DFT results

InLiO in P4/mmm, no. 123, +4.5% biaxial strain in the (110) plane, other dimensions held by DFT-PBEsol (remark: without LO-TO splitting) → maximum zone-center phonon frequency (no LO-TO splitting) 359 cm⁻¹
MoSSe in P6_3mc, no. 186, +0.75% biaxial strain in the (0001) plane by PBE+D3(BJ) (remark: without LO-TO splitting) → maximum zone-center phonon frequency (no LO-TO splitting) 434 cm⁻¹ [measured: MoSSe (P3m1): highest zone-centre phonon 442 cm⁻¹ (film, 1 layer, 10 K, Raman)]
SnO2 in Pbcn, on the lattice of TiO2 by DFT-PBE (remark: without LO-TO splitting) → maximum zone-center phonon frequency (no LO-TO splitting) 852 cm⁻¹ [measured: unstrained SnO2 (rutile, P42/mnm): highest zone-centre phonon 779.5 cm⁻¹ (powder, 80 K, Raman spectroscopy)]
SnGe4Si in C2, no. 5 by GFN1-xTB (tight binding) (remark: without LO-TO splitting) → maximum zone-center phonon frequency (no LO-TO splitting) 366 cm⁻¹
Fe2CoNi in P4/mmm, no. 123 by PET-OMat-S (machine-learned potential) (remark: without LO-TO splitting) → maximum zone-center phonon frequency (no LO-TO splitting) 253 cm⁻¹
CdAl2SnO6 in P-3m1, -1.5% biaxial strain in the (0001) plane by rev-vdW-DF2 (remark: without LO-TO splitting) → maximum zone-center phonon frequency (no LO-TO splitting) 870 cm⁻¹
copper(I) oxide in R-3m, no. 166, +2.4% uniaxial strain along [1-100], other dimensions held by PET-OMAD-S (machine-learned potential) (remark: doubtful: it relaxed to a cell whose proportions differ from the given one's by over 8%; without LO-TO splitting) → maximum zone-center phonon frequency (no LO-TO splitting) 668 cm⁻¹ [measured: unstrained Cu2O (cuprite, Pn-3m): highest zone-centre phonon 605 cm⁻¹ (single crystal, infrared reflectance with Kramers-Kronig transformation)]
low cristobalite (silicon dioxide) by Vashishta (force field) (remark: without LO-TO splitting) → maximum zone-center phonon frequency (no LO-TO splitting) 593 cm⁻¹ [measured: highest zone-centre phonon 1196 cm⁻¹ (powder, infrared spectroscopy)]
LiSbS2 in Pmmm, no. 47 by DFT-PBEsol (remark: without LO-TO splitting) → maximum zone-center phonon frequency (no LO-TO splitting) 425 cm⁻¹
CdZnSe2 in P3m1, no. 156, on the lattice of CdZnS2 by DFT-PBE (remark: without LO-TO splitting) → maximum zone-center phonon frequency (no LO-TO splitting) 249 cm⁻¹
MgCd2HgTe4 in Cm, no. 8 by DFT-PBE (remark: without LO-TO splitting) → maximum zone-center phonon frequency (no LO-TO splitting) 245 cm⁻¹
zinc-blende ZnO by DFT-PBE (remark: without LO-TO splitting) → maximum zone-center phonon frequency (no LO-TO splitting) 359 cm⁻¹ [measured: ZnO (P63mc): highest zone-centre phonon 552 cm⁻¹ (the silent B1 mode, at 10 K, by inelastic neutron scattering, on a single crystal)]
aluminium chloride in C2/m, no. 12, +2.4% biaxial strain in the (001) plane by PBE+D3(BJ) (remark: without LO-TO splitting) → maximum zone-center phonon frequency (no LO-TO splitting) 425 cm⁻¹
AgIn in P-6m2, +2.25% uniaxial strain along [11-20] by RPBE (remark: without LO-TO splitting) → maximum zone-center phonon frequency (no LO-TO splitting) 137 cm⁻¹
c-boron nitride, -2.4% biaxial strain in the (001) plane, other dimensions held by DFT-PBE (remark: without LO-TO splitting) → maximum zone-center phonon frequency (no LO-TO splitting) 1093 cm⁻¹ [measured: unstrained BN (zinc blende (cubic), F-43m): highest zone-centre phonon 1056 cm⁻¹ (Raman scattering)]
KFeTi2O6 in P4/mmm, no. 123 by DFT-PBE (remark: without LO-TO splitting) → maximum zone-center phonon frequency (no LO-TO splitting) 759 cm⁻¹
GeSn7 in P-43m, no. 215 by DFT-PBE (remark: without LO-TO splitting) → maximum zone-center phonon frequency (no LO-TO splitting) 191 cm⁻¹
MgCd2 in Fd-3m, no. 227 by PET-OMAD-S (machine-learned potential) (remark: without LO-TO splitting) → maximum zone-center phonon frequency (no LO-TO splitting) 227 cm⁻¹
GaAlP2 in Pmc21 by DFT (LDA) (remark: without LO-TO splitting) → maximum zone-center phonon frequency (no LO-TO splitting) 442 cm⁻¹
Ga4P2AsSb in Cm by MACE-MPA-0 (machine-learned potential) (remark: without LO-TO splitting) → maximum zone-center phonon frequency (no LO-TO splitting) 334 cm⁻¹
BiSbSe3, sheet, +1% biaxial strain in its plane by DFT-PBEsol (remark: without LO-TO splitting) → maximum zone-center phonon frequency (no LO-TO splitting) 195 cm⁻¹
InGa2Sb3 in Cm, no. 8 by PET-MAD-S 1.6+D3(BJ) (machine-learned potential) (remark: without LO-TO splitting) → maximum zone-center phonon frequency (no LO-TO splitting) 219 cm⁻¹
Sn4Ge2Se3Te3 in P2/m, no. 10 by PET-MAD-S 1.6 (machine-learned potential) (remark: without LO-TO splitting) → maximum zone-center phonon frequency (no LO-TO splitting) 157 cm⁻¹
Al3As2Sb in Cm, no. 8 by PET-OMAD-S (machine-learned potential) (remark: without LO-TO splitting) → maximum zone-center phonon frequency (no LO-TO splitting) 360 cm⁻¹
Zr3HfO8 in P-4m2, +2.25% biaxial strain in the (001) plane by DFT-PBEsol (remark: without LO-TO splitting) → maximum zone-center phonon frequency (no LO-TO splitting) 634 cm⁻¹
Ru3Rh in Pm-3m, no. 221, +2% biaxial strain in the (110) plane by DFT-PBE (remark: without LO-TO splitting) → maximum zone-center phonon frequency (no LO-TO splitting) 189 cm⁻¹
Mo3NbN4 in Cmmm by PET-OMAD-S (machine-learned potential) (remark: without LO-TO splitting) → maximum zone-center phonon frequency (no LO-TO splitting) 574 cm⁻¹
hafnium mononitride in P6_3/mmc, no. 194, +1.6% uniaxial strain along [0001], other dimensions held by DFT (r2SCAN) (remark: without LO-TO splitting) → maximum zone-center phonon frequency (no LO-TO splitting) 622 cm⁻¹
ZrAlN2 in P-3m1, no. 164 by PET-OMat-S (machine-learned potential) (remark: without LO-TO splitting) → maximum zone-center phonon frequency (no LO-TO splitting) 629 cm⁻¹
Hf2BO in R-3m, no. 166 by MACE-MPA-0 (machine-learned potential) (remark: without LO-TO splitting) → maximum zone-center phonon frequency (no LO-TO splitting) 506 cm⁻¹
zinc germanium nitride in P3m1, no. 156, +1.5% biaxial strain in the (0001) plane by DFT-PBEsol (remark: without LO-TO splitting) → maximum zone-center phonon frequency (no LO-TO splitting) 754 cm⁻¹ [measured: unstrained ZnGeN2 (Pna21): highest zone-centre phonon 785.9 cm⁻¹ (single crystal, polarized micro-Raman)]
In5GaP6 in P-4m2 by PET-MAD-S 1.6+D3(BJ) (machine-learned potential) (remark: without LO-TO splitting) → maximum zone-center phonon frequency (no LO-TO splitting) 356 cm⁻¹